DFT results

MgCd₂O₃ [P-3m1]
functional: DFT-r2SCAN
bulk modulus: 152 GPa

RuB [P-6m2]
functional: DFT-PBEsol
formation energy: -0.36 eV/atom

MoC [I4₁md], (103)-oriented surface
functional: DFT-r2SCAN
surface energy: 3.48 J/m2

La₄AlTe₃ [Pm-3m], (100)-oriented surface
functional: RPBE
remark: on the La2AlTe side of (100), next to Al and La
barrier to splitting adsorbed N2 in RPBE: 0.46 eV
energy of N2's fragments side by side in RPBE: -2.72 eV

KNiCu₅AlAs₂ [R3m]
functional: DFT-r2SCAN
density: 6.19 g/cm³
energy above competing phases: 34 meV/atom
cohesive energy: 3.69 eV/atom
states at Fermi level: 0.22 per eV per atom

Ge₁₂Si₁₂O₄₇Se [P1]
functional: DFT-r2SCAN
volume: 13.4 Å³/atom

Zr₄Co₂As₅ [P-3m1]
functional: DFT-r2SCAN
share of the equilibrium shape on its main form of face: 68 %
elongation of the equilibrium shape: 1

distorted perovskite SrHfS₃, (101)-oriented surface
functional: DFT-r2SCAN
surface energy: 0.69 J/m2

ilmenite CdSnO3 [R-3]
functional: DFT-r2SCAN
volume: 13.0 Å³/atom

Cd₃TeSe₂ [P3m1]
functional: DFT-HSE06
theoretical least direct gap: 0.97 eV

Zr2MoRe2Os [Cmcm]
functional: DFT-r2SCAN
bulk modulus: 250 GPa

CsSrI₃ [Cmcm]
functional: an estimate of Ce³⁺'s light (r2SCAN+U ΔSCF and a learned potential's force constants)
estimated Stokes shift of Ce³⁺: 0.11 eV
estimated width of each of Ce³⁺'s two emission bands at 300 K: 125 meV

M'-type YTaO₄
functional: r2SCAN, of the electrons alone, at long wavelengths
birefringence: 0.088
refractive index: 2.074

HfZrTi₆N₈ [Fm-3m]
functional: DFT-r2SCAN
shear modulus: 185 GPa
Young's modulus: 456 GPa

Cd2GeTeSe3 [P1]
functional: r2SCAN+rVV10
volume: 28.1 Å³/atom

Ta2VO6 [P42/mnm], (110) surface, slab: large
functional: the study of adsorption in HSE06 (starting from r2SCAN+rVV10's structures)
adsorption energy of H by HSE06: -0.09 eV

Cu₂V₂O₇ [Cmcm], (021)-oriented surface
functional: r2SCAN+U+rVV10
surface energy: 0.44 J/m2

Li₂Pt₃P [P4₃32]
functional: RPBE
remark: −0.30 eV on another face
adsorption energy of OH by RPBE: -0.77 eV

ZrCoZn₂ [I4/mmm]
functional: DFT-r2SCAN
density: 7.81 g/cm³
energy above competing phases: 149 meV/atom
cohesive energy: 3.48 eV/atom
states at Fermi level: 0.43 per eV per atom

LiGe₄Se [P-3m1]
functional: r2SCAN+rVV10
formation energy: -0.36 eV/atom

Mg₁₄Rh₆IrCu₂₁ [P1]
functional: DFT-r2SCAN
volume: 14.5 Å³/atom

delafossite CuAlO2 [R-3m], (01-12) surface
functional: r2SCAN+U
ionization potential: 5.29 eV

orthorhombic GeS [Pnma], (100) surface
functional: r2SCAN+rVV10
semilocal ionisation energy: 5.04 eV
semilocal electron affinity: 3.68 eV
experiment: GeS (Pnma): electron affinity = 4.11 eV (photoemission ionisation energy minus band gap); GeS (orthorhombic (GeS-type, Pnma)): ionisation energy = 5.7 eV (photoemission)

V₂Pd₂N [R-3m]
functional: DFT-r2SCAN
shear modulus: 79 GPa
Young's modulus: 207 GPa

LiTiO(AsO₄) [Pnma]
functional: DFT-r2SCAN
electronic permittivity by r2SCAN: 3.71

ErRh3Si2 [Imma], (011) surface
functional: DFT-r2SCAN
surface energy: 2.10 J/m2

Mg₂GaSbO₆ [R3]
functional: DFT-HSE06
theoretical band gap: 5.14 eV

La₆RuI₁₀ [P-1]
functional: r2SCAN+rVV10
magnetic moment: 0.00 μB/atom

GaGeSe [R-3m], (0001)-oriented surface
functional: r2SCAN+rVV10
ionization potential: 5.16 eV

ThSiO₄ [I4₁/amd]
functional: DFT-HSE06
theoretical least direct gap: 7.00 eV

Nb₄Rh₁₇Te₄ [C222]
functional: DFT-r2SCAN
shear modulus: 58 GPa
Young's modulus: 149 GPa

Rh₉As₈ [Fm-3m], (110)-oriented surface
functional: r2SCAN+rVV10
surface energy: 1.12 J/m2